Computed values

PBEsol run on Y2SeS2 [C2/c] finished: formation enthalpy = -2.05 eV atom⁻¹
r²SCAN+D3(BJ)-ATM run on SnZn2Se4 [P-42m] finished: formation enthalpy = -0.64 eV atom⁻¹
LDA run on Ca2HgZnTe4 [R3m] finished: formation enthalpy = -0.75 eV atom⁻¹
LDA run on InHg2AgTe2Se2 [Fmm2] finished: bulk modulus B_0 = 52 GPa
r2SCAN run on wurtzite ZnTe, +0.75% uniaxial strain parallel to [11-20] finished: E(ε) − E(0) = 0.314 meV per atom, uniaxial stress σ (positive in tension) = 0.505 GPa
PBEsol run on V2CuC [R3m] finished: bulk resistivity × MFP, directional mean = 8.445 10⁻¹⁶ Ω m², basal-plane ρλ = 7.989 10⁻¹⁶ Ω m², out-of-plane (c-axis) ρλ product = 9.534 10⁻¹⁶ Ω m², ν_VRH = 0.357, aggregate compressional wave velocity V_P = 6.340 km/s, transverse elastic wave velocity in the polycrystal = 2.986 km/s
HSE06 run on Si2GeSn [R3m] finished: calculated E_g^dir = 0.556 eV
r2SCAN run on GaAlN2 [Pmn21] finished: density ρ = 4.748 g/cm^3, nearest-neighbor distance averaged over all atoms = 1.899 angstrom, a-axis lattice constant = 3.145 angstrom, unit-cell edge length b = 5.449 angstrom, cell length c = 5.090 angstrom, mean bond length between the Ga site and its 4 nearest neighbours = 1.947 angstrom
HSE06 run on ZnCuRbSe2 [Cmme] finished: calculated band-gap energy = 2.80 eV
PET-OMat-S (machine-learned potential) run on Ta5Mo [C2/m] finished: formation enthalpy = -0.07 eV atom⁻¹
r2SCAN run on Cd2Be4S5Se [R3m] finished: volume = 18.2 Å³/atom
PBEsol run on InAuNi [Imma], +2% uniaxial strain parallel to [010] (remark: without LO-TO splitting) finished: highest optical phonon frequency at Γ = 251 1/cm
PBEsol run on PbSi5C6 [C222] finished: average electron effective mass = 0.37 m_0
PBEsol run on Ag2MgSiSe4 [I-42m] finished: DOS near E_F (about ±0.2 eV) = 0.040 states/eV per atom
PBEsol run on MgHg2S3 [Cc] (remark: doubtful) finished: average high-frequency dielectric constant = 7.721, isotropically averaged refractive index n(λ → ∞) = 2.779
SevenNet-0 (machine-learned potential) run on PbSi5C4Ge2 [P3m1] (remark: doubtful: it relaxed to a cell whose proportions differ from the given one's by over 8%) finished: wavenumber of the lowest-lying optical phonon at the Brillouin zone centre (negative if imaginary) = 35.15 1/cm
TASK run on Cd2Si2AsSb3 [C2] finished: directional harmonic mean hole mass ⟨1/m_h*⟩⁻¹ = 0.139 m_0
PBEsol run on Pd3Rb2Se4 [Fmmm] finished: θ_D from the mean sound velocity = 138.6 K [measured: Pd3Rb2Se4 (orthorhombic Fddd, layered kagome): Debye temperature 143 K (calorimetric, thermal-relaxation calorimetry)]
PBEsol run on Pb2Ge3C [Cm] finished: DOS near E_F (about ±0.2 eV) = 0.150 states/eV per atom, Hill shear modulus = 30.57 GPa, Young's modulus (Voigt–Reuss–Hill average) = 78.35 GPa, ν_VRH = 0.281, aggregate compressional wave velocity V_P = 3.661 km/s, transverse elastic wave velocity in the polycrystal = 2.019 km/s
LDA run on Pd4Ti [I4/m] (remark: doubtful: it includes the strain energy of another functional's geometry) finished: formation enthalpy = -0.48 eV atom⁻¹
r2SCAN run on AgAuSn [R-3m] finished: density ρ = 10.77 g/cm^3, nearest-neighbor distance averaged over all atoms = 2.780 angstrom, a-axis lattice constant = 4.572 angstrom, cell length c = 21.65 angstrom, minimum pair distance r_min around Au sites = 2.712 angstrom
r2SCAN run on AlScO3 [Pmc21] finished: formation enthalpy = -3.46 eV atom⁻¹
HSE06 run on HfScBa2O6 [Fm-3m] finished: DOS near E_F (about ±0.2 eV) = 0.524 states/eV per atom
HSE06 run on TlCs2Cl3 [Immm], +0.75% biaxial strain parallel to (001) finished: calculated band-gap energy = 5.00 eV